orthorhombic IrRu₃ (space group No. 44), +0.8% isotropic strain within the (100) plane by PBEsol -> volume 13.6 Å³ per atom
ZnZr2NiIn (space group Cmmm), at 10 GPa by PBE -> volume 17.1 Å³ per atom
trigonal ordered Si₀.₅Ge₀.₅ (space group No. 156), +0.75% [0001] uniaxial strain by GFN1-xTB (tight binding) -> volume 23.2 Å³ per atom
BaGeO3 (space group P212121) by MACE-MPA-0 (machine-learned potential) -> volume 17.8 Å³ per atom
SiSe2 (space group Ibam), -3.6% uniaxial strain along [001] by PBE+D3(BJ) -> volume 26.1 Å³ per atom [measured: unstrained SiSe2 (Ibam): volume = 28.28 Å³/atom (diffraction)]
β-N₂SZr₂, external pressure of 4.5 GPa by PET-MAD-S 1.6+D3(BJ) (machine-learned potential) -> volume 14.0 Å³ per atom [measured: N2SZr2 (P63/mmc) at ambient pressure: volume = 14.47 Å³/atom (diffraction)]
A15 GeNb₃ (space group No. 223) by r2SCAN -> volume 17.0 Å³ per atom [measured: volume = 17.25 Å³/atom (diffraction)]
trigonal Bi₃GaIn₂ (space group No. 156) by PBE -> volume 38.1 Å³ per atom
ReSSe (space group R3m) by optB88-vdW -> volume 19.3 Å³ per atom
monoclinic AlGaIn₄N₆ (space group No. 8), -3.6% [100] uniaxial strain by GFN1-xTB (tight binding) -> volume 15.3 Å³ per atom
tetragonal Mn (space group No. 139), external pressure of 6 GPa by PET-OMat-S (machine-learned potential) -> volume 10.6 Å³ per atom [measured: Mn (I-43m) at ambient pressure: volume = 12.21 Å³/atom (298 K, diffraction)]
trigonal ordered SnPtS₃.₅Se₀.₅ (space group No. 156) by PBE+D3(BJ) -> volume 20.4 Å³ per atom
Cu2O (space group Pn-3m) by r2SCAN -> volume 12.9 Å³ per atom [measured: volume = 12.96 Å³/atom (diffraction)]
monoclinic ordered Hf₀.₅Ti₀.₅Si (space group No. 11), -0.8% [001] uniaxial strain by PBEsol -> volume 15.6 Å³ per atom
hexagonal PSbScTa (space group No. 187), -2.4% [11̄00] uniaxial strain by PBEsol -> volume 19.1 Å³ per atom
hexagonal AlC₂TaTi₂ (space group No. 194), -2.4% isotropic strain within the (0001) plane by PET-OMat-S (machine-learned potential) -> volume 12.6 Å³ per atom
cubic Au₂Pb (space group No. 227), +1% isotropic strain within the (001) plane by r2SCAN -> volume 21.9 Å³ per atom [measured: unstrained Au2Pb (Fd-3m): volume = 20.75 Å³/atom (diffraction)]
trigonal Cu₃Ti₂V (space group No. 156) by r2SCAN -> volume 13.6 Å³ per atom
tetragonal ordered Al₀.₅In₀.₅P (space group No. 123) by SevenNet-l3i5 (machine-learned potential) -> volume 18.7 Å³ per atom
cubic O₃PbTi by PET-OMat-S (machine-learned potential) -> volume 12.5 Å³ per atom [measured: O3PbTi (P4mm): volume = 12.67 Å³/atom (158 K, diffraction)]
cubic B₄P₃Sb (space group No. 215) by GFN1-xTB (tight binding) -> volume 13.1 Å³ per atom
hexagonal NbO₈Ti₃ (space group No. 186) by revPBE -> volume 12.2 Å³ per atom
sinoite (N₂OSi₂) by SCAN -> volume 11.8 Å³ per atom [measured: volume = 11.76 Å³/atom (diffraction)]
AlNbO4 (space group I-4m2) by PBEsol -> volume 11.4 Å³ per atom
tetragonal HgPb₂SnTe₄ (space group No. 139) by PBEsol -> volume 31.3 Å³ per atom
monoclinic Li₂O₂Pb (space group No. 15) by SevenNet-l3i5 (machine-learned potential) (remark: doubtful: it relaxed to a cell whose proportions differ from the given one's by over 8%) -> volume 14.9 Å³ per atom
rhombohedral CSi₃ (space group No. 160) by SevenNet-0 (machine-learned potential) -> volume 14.5 Å³ per atom
orthorhombic ordered Ta₀.₅Nb₀.₅Sb (space group No. 44) by PET-MAD-S 1.6+D3(BJ) (machine-learned potential) -> volume 21.0 Å³ per atom
Mg6S5Se (space group P3m1) by PBEsol -> volume 23.1 Å³ per atom
AgCu3Al (space group R3m) by EAM (force field) -> volume 14.2 Å³ per atom
rock-salt AgBr (space group No. 225) by WC -> volume 23.1 Å³ per atom [measured: volume = 24.04 Å³/atom (diffraction)]
Sn4S5Se3 (space group R3m), -0.8% biaxial strain in the (0001) plane by MACE-MPA-0 (machine-learned potential) -> volume 25.1 Å³ per atom